{"formula": "AgTlO2", "sg": "No. 166", "case": "+3.6% biaxial strain parallel to (11-20)", "xc": "DFT-LDA", "electronic DOS in a window of about ±0.2 eV centered on the Fermi energy [states/eV per atom]": 0.221, "Fermi-surface average of vF [10⁵ m/s]": 2.482, "strain energy Es [meV atom⁻¹]": 23.89, "average in-plane stress (tensile positive) [GPa]": 6.710}
{"formula": "Al3Te4", "sg": "No. 12", "xc": "rMS-RPBEl", "electronic DOS in a window of about ±0.2 eV centered on the Fermi energy [states/eV per atom]": 0.214}
{"formula": "VMo2SiN2", "sg": "No. 99", "xc": "DFT-LDA", "electronic DOS in a window of about ±0.2 eV centered on the Fermi energy [states/eV per atom]": 0.628}
{"formula": "Mn3Sn2O2", "sg": "R-3m", "xc": "SCAN", "electronic DOS in a window of about ±0.2 eV centered on the Fermi energy [states/eV per atom]": 0.388, "spin polarization near the Fermi level [%]": 12.64, "maximum spin magnetic moment on a single atom [μ_B]": 3.492}
{"formula": "W3S2", "sg": "No. 139", "case": "in the unit cell of Nb3S2", "xc": "vdW-DF2", "electronic DOS in a window of about ±0.2 eV centered on the Fermi energy [states/eV per atom]": 0.871}
{"formula": "HfNiGa", "sg": "No. 189", "case": "+3% biaxial (0001) strain at constant perpendicular cell length", "xc": "DFT (PBEsol)", "electronic DOS in a window of about ±0.2 eV centered on the Fermi energy [states/eV per atom]": 0.363, "strain energy Es [meV atom⁻¹]": 28.75, "average in-plane stress (tensile positive) [GPa]": 9.711}
{"formula": "TiPdAu", "sg": "No. 107", "xc": "SOGGA", "electronic DOS in a window of about ±0.2 eV centered on the Fermi energy [states/eV per atom]": 0.501, "Fermi-surface average of vF [10⁵ m/s]": 3.702, "arithmetic mean of the Voigt and Reuss shear moduli [GPa]": 54.34, "Young's modulus (Voigt–Reuss–Hill average) [GPa]": 149.0, "elastic tensor component C11 [GPa]": 218.0, "elastic tensor component C12 [GPa]": 202.4}
{"formula": "Ti2Co3Al", "sg": "No. 65", "xc": "DFT (PBEsol)", "electronic DOS in a window of about ±0.2 eV centered on the Fermi energy [states/eV per atom]": 0.735, "spin polarization near the Fermi level [%]": 21.87, "maximum spin magnetic moment on a single atom [μ_B]": 0.637}
{"formula": "Nb3C4", "sg": "No. 71", "xc": "HSE06 hybrid DFT", "electronic DOS in a window of about ±0.2 eV centered on the Fermi energy [states/eV per atom]": 0.362, "arithmetic mean of the Voigt and Reuss shear moduli [GPa]": 132.5, "Young's modulus (Voigt–Reuss–Hill average) [GPa]": 343.8, "νH": 0.297, "longitudinal wave speed cL in a polycrystal [km s⁻¹]": 7.789, "transverse elastic wave velocity in the polycrystal [km s⁻¹]": 4.182}
{"formula": "ZrCu2Pb", "sg": "No. 194", "xc": "DFT-LDA", "electronic DOS in a window of about ±0.2 eV centered on the Fermi energy [states/eV per atom]": 0.288}
{"formula": "MnFe3PtNi3", "sg": "No. 44", "case": "-0.5% biaxial strain parallel to (001)", "xc": "vdW-DF2", "electronic DOS in a window of about ±0.2 eV centered on the Fermi energy [states/eV per atom]": 1.048, "spin polarization near the Fermi level [%]": -7.38, "maximum spin magnetic moment on a single atom [μ_B]": 2.842}
{"formula": "UIrAl", "sg": "No. 189", "xc": "HSEsol", "electronic DOS in a window of about ±0.2 eV centered on the Fermi energy [states/eV per atom]": 0.462, "spin polarization near the Fermi level [%]": 8.37, "maximum spin magnetic moment on a single atom [μ_B]": 1.913, "measured": "ordered moment 0.93 μB (for U, give or take 0.1, at a low temperature, by neutron diffraction, on a single crystal)"}
{"formula": "Ti3Ag2Al", "sg": "No. 123", "xc": "r²SCAN+rVV10", "electronic DOS in a window of about ±0.2 eV centered on the Fermi energy [states/eV per atom]": 1.072}
{"formula": "Nb8Ru", "sg": "No. 139", "xc": "DFT-LDA", "electronic DOS in a window of about ±0.2 eV centered on the Fermi energy [states/eV per atom]": 0.964}
{"formula": "Mn2FeCoO4", "sg": "I-4", "xc": "r2SCAN meta-GGA", "remark": "not the ground state", "electronic DOS in a window of about ±0.2 eV centered on the Fermi energy [states/eV per atom]": 0.468, "spin polarization near the Fermi level [%]": -35.02, "maximum spin magnetic moment on a single atom [μ_B]": 4.347}
{"formula": "TiCoSn", "sg": "P-62m", "xc": "r2SCAN meta-GGA", "electronic DOS in a window of about ±0.2 eV centered on the Fermi energy [states/eV per atom]": 0.429, "spin polarization near the Fermi level [%]": 65.90, "maximum spin magnetic moment on a single atom [μ_B]": 1.092}